Simulation summary

| formula | space group | case | method | cell volume per atom [Å³ per atom] | measured |
|---|---|---|---|---|---|
| tetragonal CuBa4LiC2O10 | I-42m, No. 121 | uniaxial [100] strain of +0.75% | r2SCAN | 14 | - |
| orthorhombic SnAlV6 | Amm2, No. 38 | - | PBEsol | 14 | - |
| tetragonal Ni2ZrSi2 | I4/mmm, No. 139 | uniaxial [001] strain of -0.75% | r2SCAN+rVV10 | 13 | unstrained Ni2ZrSi2 (I4/mmm): volume = 13.61 Å³/atom (diffraction) |
| monoclinic ThCaBr6 | C2/m, No. 12 | - | PET-MAD-S 1.6+D3(BJ) (machine-learned potential) | 36 | - |
| orthorhombic AlCsSeS | Ama2, No. 40 | uniaxial [001] strain of +1% | MACE-MPA-0 (machine-learned potential) | 37 | - |
| tetragonal Pb5SSe3Te | I4mm, No. 107 | - | WC | 30 | - |
| trigonal AlGa2P2Sb | P3m1, No. 156 | P = 6 GPa | PBEsol+D3 | 21 | - |
| tetragonal YLa2Mg | P4mm, No. 99 | +1.6% isotropic strain within the (001) plane | r2SCAN | 33 | - |